Calculated properties

compound & symmetry & system & expt. & theory & theoretical band gap [eV] \\
\hline
AgAu2Cu2Zn2 & C2/m & - & - & HSE06 & 0.0 \\
cubic double perovskite Ba2O6UZn & - & - & - & r2SCAN0 & 4.7 \\
Se2Si & P21/c & - & Se2Si (phase not stated): band gap = 2.4 eV & PBE0-1/3 & 4.5 \\
Cd3Mg3S4Se2 & P3m1 & -3% (0001) biaxial strain & - & HSE06 & 2.2 \\
Na2O & Pnma & - & - & mTASK & 5.6 \\
CN2Zn & R-3m & - & CN2Zn (I-42d): band gap = 4.32 eV (indirect gap) & HSE06 & 3.4 \\
N3YZr2 & I4/mmm & - & - & PBEsol & 0.0 \\
AgAlMgTe3 & Cm & - & - & HSE06 & 1.6 \\
rock-salt SeY & Fm-3m & - & band gap = 0 eV (a metal, no gap) & HSE06 & 0.0 \\
Hf5Ru & P4/mmm & fixed Nb5Ru cell & - & PBEsol & 0.0 \\
O2SSc6Zr3 & C2/m & +2.25% shear, axes [001] and [010] & - & AM05 & 0.0 \\
O7Sb2Zn2 & C2/m & - & - & GW (G0W0@HSE06) & 4.4 \\
Ta2MoSi2C5 & P3m1 & P3m1 order with 0% unlike pairs & - & r2SCAN & 0.0 \\
C8H18N2O4 & C2/m & - & - & PBEsol & 4.9 \\
Ag4Cd2OSSn2Te6 & Cm & - & - & HSE06 & 0.2 \\
Ca2IrNbO6 & Fm-3m & - & - & LDA (VWN) & 1.5 \\